DFT results

compound	space group	case	functional	remark	result	measured
hafnium titanate	Pmc2<sub>1</sub>	under biaxial strain of -1.5% in the (100) plane	r²SCAN	-	lowest ω<sub>opt</sub>(Γ) (< 0 if imaginary) 41.84 cm-1; relative permittivity ε<sub>r</sub> (electronic contribution, averaged over directions) 3.481; static refractive index n(0) averaged over directions 1.866	HfTiO4 (orthorhombic, Pbcn): refractive index = 2.08 (film, at 550 nm, as deposited, XPS Hf:Ti 0.48:0.52)
Ga<sub>5</sub>AlP<sub>6</sub>	P3m1	-	PBEsol	-	average electron effective mass 0.31 mₑ	-
SnGeSi<sub>6</sub>	P-42m	-	PBE	-	Hill shear modulus 52.58 GPa; Young's modulus E in the Hill approximation 127.9 GPa; elastic tensor component C<sub>11</sub> 129.2 GPa; elastic tensor component C<sub>12</sub> 49.11 GPa; elastic tensor component C<sub>13</sub> 48.30 GPa; elastic tensor component C<sub>33</sub> 127.5 GPa	-
SrCaTi<sub>2</sub>O<sub>6</sub>	I-42m	-	LDA	doubtful	reciprocal of the direction-averaged inverse hole effective mass 1.806 mₑ	-
CdHg4Te5	I-4m2	-	SevenNet-0+D3(BJ) (machine-learned potential)	-	formation energy from the elements -0.16 eV per atom	-
MnSe	P63/mmc	+1.5% biaxial strain in the (10-10) plane, other dimensions held	rSCAN	-	net magnetic moment μ 0.00 Bohr magnetons per atom	-
CuS	P42/mmc	-1.5% uniaxial strain along [110]	PBE+D4	-	atomic volume 17.8 Å³ per atom	unstrained CuS (P63/mmc): volume = 16.82 Å³/atom (55 K, diffraction)
palladium monoselenide	P6<sub>3</sub>/mmc	-	SCAN	-	average v<sub>F</sub> 4.547 10⁵ m/s	-